DFT results

Compound & Symmetry & System & Method & Atomic volume [A^3/atom] & measured \\
\hline
Y2RePt3Si4 & P-4m2 & - & WC & 16.9 & - \\
MnNa$_{3}$Cl$_{5}$ & #140 & - & PBEsol & 23.1 & - \\
Nb2Au4Cd3 & P-3m1 & - & PET-MAD-S 1.6 (machine-learned potential) & 18.4 & - \\
Zr2Ag2In3Sn & Fmmm & - & r2SCAN & 20.8 & - \\
C$_{8}$H$_{6}$N$_{2}$S$_{6}$ & #14 & - & HSE06+D3(BJ) & 13.4 & volume 13.60 Å³/atom (150 K, diffraction) \\
Ba2Mg4GaSn3 & P-4m2 & +1.5% uniaxial strain along [001] & PET-OMat-S (machine-learned potential) & 29.2 & - \\
Ga$_{3}$ZnFe$_{4}$ & #166 & - & PET-OMat-S (machine-learned potential) & 12.0 & - \\
Ti$_{2}$HfN$_{2}$ & #71 & - & optB88-vdW & 12.4 & - \\
C10H2I2O2S2 & P21/c & at 4.5 GPa & r²SCAN+D4 & 13.3 & C10H2I2O2S2 (P21/c) at ambient pressure: volume 16.37 Å³/atom (93 K, diffraction) \\
Al$_{3}$Ag$_{7}$ & #12 & - & EAM (force field) & 16.8 & - \\
Pt$_{3}$Pd$_{3}$Co & #160 & - & EAM (force field) & 14.2 & - \\
Hg$_{2}$Cd$_{5}$STe$_{6}$ & #8 & -2.4% biaxial strain in the (001) plane & PBEsol & 31.9 & - \\